Formula	Space group	Case	measured	Theory	Volume [Å3/atom]
Au2Nb	P6/mmm	pressurized to 8 GPa	Au2Nb (P6/mmm) at ambient pressure: volume = 16.69 Å³/atom (diffraction)	GGA-PBEsol	16
AlCuY2	Fm-3m	-	-	WC	22
rock-salt zirconium(IV) carbide	Fm-3m	-	volume = 12.98 Å³/atom (298 K, diffraction)	MS2	13
CdSnGeO4	Pmc21	-	-	r2SCAN+rVV10	13